Computed values

Task: estimate the LDA result for SrAuZn2Sn (Imm2, #44).
Answer: atomic volume 21 Å³/atom

Task: estimate the HSE result for CsRbLi4As2 (Pmm2).
Answer: atomic volume 26 Å³/atom

Task: estimate the GGA-PBEsol result for B2Al4P3As3 (P3m1, #156).
Answer: atomic volume 19 Å³/atom

Task: estimate the r²SCAN result for Sr2Ag8ZnHg (P-6m2, #187).
Answer: atomic volume 22 Å³/atom

Task: estimate the LDA result for LaInAl2N4 (I-4).
Answer: atomic volume 13 Å³/atom

Task: estimate the rev-vdW-DF2 result for AlB2-type NbB2 (P6/mmm) (+0.8% biaxial strain in the (10-10) plane).
Answer: atomic volume 9 Å³/atom

Q: What does CAM-B3LYP give for MgSnSe2 (P-3m1, #164)?
A: The atomic volume is 25 Å³/atom.

Q: What does MACE-MPA-0+D3(BJ) (machine-learned potential) give for AlO (I4/mmm, #139)?
A: The atomic volume is 12 Å³/atom.

Q: What does BLYP give for Ag3SO4F (P-43m, #215)?
A: The atomic volume is 15 Å³/atom.

Task: estimate the MACE-MPA-0 (machine-learned potential) result for YPt2Al3 (P6/mmm).
Answer: atomic volume 18 Å³/atom

Task: estimate the GGA-PBEsol result for Zr3VC4 (Cmmm, #65).
Answer: atomic volume 12 Å³/atom

Q: What does r²SCAN give for MgScNO (P4/mmm) (at 12 GPa)?
A: The atomic volume is 10 Å³/atom.

Task: estimate the GGA-PBEsol result for InGa5Bi6 (P3m1, #156).
Answer: atomic volume 33 Å³/atom

Q: What does GGA-PBEsol give for Ti2Mo2C3N (Cmmm)?
A: The atomic volume is 10 Å³/atom.

Task: estimate the SCAN+rVV10 result for α-quartz SiO2 (P3221).
Answer: atomic volume 12 Å³/atom
In experiments on it, the volume is 12.56 Å³/atom (diffraction).

Q: What does PET-OMAD-S (machine-learned potential) give for Ga3AlSb2P2 (Cmm2, #35)?
A: The atomic volume is 24 Å³/atom.

Q: What does vdW-DF3-opt2 give for epsilon-TaN (P-62m, #189) (at p = 4 GPa)?
A: The atomic volume is 11 Å³/atom.
Measurements on TaN (P-62m) at ambient pressure find a volume of 11.34 Å³/atom (diffraction).

Q: What does PET-OMAD-S (machine-learned potential) give for SnGe2Si5 (P-42m, #111) (uniaxial [001] strain of +1%)?
A: The atomic volume is 22 Å³/atom.

Task: estimate the r²SCAN result for IrF3 (R-3c, #167).
Answer: atomic volume 12 Å³/atom
Experiment gives IrF3 (R-3c) a volume of 12.13 Å³/atom (diffraction).

Task: estimate the r²SCAN result for BAl2As3 (P3m1, #156).
Answer: atomic volume 20 Å³/atom

Q: What does GGA-PBEsol give for TiZrCGe (P-6m2, #187)?
A: The atomic volume is 15 Å³/atom.

Task: estimate the HSE06+D3(BJ) result for Hf2TiSe6 (R-3) (-3% biaxial strain in the (0001) plane).
Answer: atomic volume 21 Å³/atom

Q: What does HSE give for W2ZnO4 (Fd-3m, #227)?
A: The atomic volume is 11 Å³/atom.

Task: estimate the MACE-MPA-0 (machine-learned potential) result for LiAgGa2Se4 (I-4, #82).
Answer: atomic volume 25 Å³/atom